NiZnLa₂Sb₂ (P6̄m2)
functional: HISS+SOC
theoretical bandgap energy: 0.0 eV

ZnSn₂PbS₄ (Cm), (100) biaxial strain, ε = +3%
functional: HSEsol
theoretical bandgap energy: 1.5 eV

ZnMgO₂ (R3̄m), +1.6% strain along [0001], no Poisson relaxation
functional: DFT-HSE06
theoretical bandgap energy: 3.9 eV
lab value: ZnMgO2 (alloy, P63mc): band gap = 4.5 eV (film)

Zn₃MgS₃Se (Amm2), (001) biaxial strain, ε = -2%
functional: DFT-HSE06
theoretical bandgap energy: 3.1 eV